First-principles data

According to PET-OMat-S (machine-learned potential), CaPb2Te2Se (Immm, No. 71) (remark: without LO-TO splitting) has a maximum zone-center phonon frequency (no LO-TO splitting) of 171 1/cm.
According to PET-OMat-S+D3(BJ) (machine-learned potential), C2H9N4Te4P (Cc) (remark: without LO-TO splitting) has a maximum zone-center phonon frequency (no LO-TO splitting) of 3437 1/cm.
At the r²SCAN level, TiMoPd4 (C2/m) (remark: without LO-TO splitting) shows a maximum zone-center phonon frequency (no LO-TO splitting) of 223 1/cm.
At the GGA-PBEsol level, MoRh5 (Cmmm, No. 65) (remark: without LO-TO splitting) shows a maximum zone-center phonon frequency (no LO-TO splitting) of 256 1/cm.
According to PET-MAD-S 1.6 (machine-learned potential), Zr2ZnC (P6_3/mmc, No. 194) (remark: without LO-TO splitting) has a maximum zone-center phonon frequency (no LO-TO splitting) of 531 1/cm.
According to GGA-PBEsol, nickel(III) sulfide (Ni2S3) (R-3, No. 148) (remark: without LO-TO splitting) has a maximum zone-center phonon frequency (no LO-TO splitting) of 366 1/cm.
According to SevenNet-0 (machine-learned potential), PdNi2AgIn6 (Pm, No. 6) (remark: without LO-TO splitting) has a maximum zone-center phonon frequency (no LO-TO splitting) of 177 1/cm.
At the GGA-PBEsol level, P2O2Se (I4/mmm, No. 139) (remark: without LO-TO splitting) shows a maximum zone-center phonon frequency (no LO-TO splitting) of 482 1/cm.
Measurements on CO2 (alpha-CO2 (cubic), Pa-3) find a highest zone-centre phonon of 2344 cm⁻¹ (film, 65 K, infrared transmission spectroscopy). According to DFT-LDA, CO2 (P42/mnm) (at 1 GPa) (remark: without LO-TO splitting) has a maximum zone-center phonon frequency (no LO-TO splitting) of 2390 1/cm.
In experiments on unstrained Ba2CdWO6 (Fm-3m), the highest zone-centre phonon is 845 cm⁻¹ (powder, Raman). At the GGA-PBEsol level, Ba2CdWO6 (Fm-3m) (on the lattice of Ba2MnWO6) (remark: without LO-TO splitting) shows a maximum zone-center phonon frequency (no LO-TO splitting) of 907 1/cm.
According to GGA-PBEsol, GaAlPAs (Pmm2, No. 25) (external pressure of 3 GPa) (remark: without LO-TO splitting) has a maximum zone-center phonon frequency (no LO-TO splitting) of 444 1/cm.
At the SevenNet-l3i5+D3(BJ) (machine-learned potential) level, PdHgF6 (R-3, No. 148) (remark: without LO-TO splitting) shows a maximum zone-center phonon frequency (no LO-TO splitting) of 564 1/cm.
When unstrained ZrB12 (Fm-3m) is measured, the highest zone-centre phonon is 1090 cm⁻¹ (single crystal, polarised Raman scattering). At the r²SCAN level, zirconium dodecaboride (ZrB12) (Fm-3m, No. 225) (under biaxial strain of +2.4% in the (111) plane) (remark: without LO-TO splitting) shows a maximum zone-center phonon frequency (no LO-TO splitting) of 1052 1/cm.
At the PET-OMAD-S (machine-learned potential) level, AlGaV2O8 (P-1) (remark: without LO-TO splitting) shows a maximum zone-center phonon frequency (no LO-TO splitting) of 846 1/cm.
According to HSE, LuNb2Al4 (I4/mmm, No. 139) (remark: without LO-TO splitting) has a maximum zone-center phonon frequency (no LO-TO splitting) of 400 1/cm.
According to SevenNet-0 (machine-learned potential), sodium lanthanum titanate (NaLaTi2O6) (P4/mmm, No. 123) (remark: without LO-TO splitting) has a maximum zone-center phonon frequency (no LO-TO splitting) of 724 1/cm.
According to GGA-PBEsol, Ru4NiAl5 (C2/m, No. 12) (remark: without LO-TO splitting) has a maximum zone-center phonon frequency (no LO-TO splitting) of 364 1/cm.
At the PET-OMat-S+D3(BJ) (machine-learned potential) level, Sc5YN6 (P4/mmm, No. 123) (remark: without LO-TO splitting) shows a maximum zone-center phonon frequency (no LO-TO splitting) of 637 1/cm.
According to GGA-PBEsol, SrAg2Sn3 (P6/mmm, No. 191) (remark: without LO-TO splitting) has a maximum zone-center phonon frequency (no LO-TO splitting) of 173 1/cm.
According to HSEsol, ScHfNi4Al2 (P-6m2, No. 187) (remark: without LO-TO splitting) has a maximum zone-center phonon frequency (no LO-TO splitting) of 363 1/cm.
According to MEAM (force field), Mo3Pt5 (Cmmm, No. 65) (remark: doubtful: it relaxed to a cell whose proportions differ from the given one's by over 8%; without LO-TO splitting) has a maximum zone-center phonon frequency (no LO-TO splitting) of 314 1/cm.
At the PET-OMat-S (machine-learned potential) level, Sc4FeAl3 (P4/mmm, No. 123) (remark: without LO-TO splitting) shows a maximum zone-center phonon frequency (no LO-TO splitting) of 323 1/cm.
According to GGA-PBEsol, Ag6HgGa (P4/mmm) (remark: without LO-TO splitting) has a maximum zone-center phonon frequency (no LO-TO splitting) of 165 1/cm.
According to r2SCAN+D3(BJ), C9H5N (P-1, No. 2) (remark: without LO-TO splitting) has a maximum zone-center phonon frequency (no LO-TO splitting) of 3212 1/cm.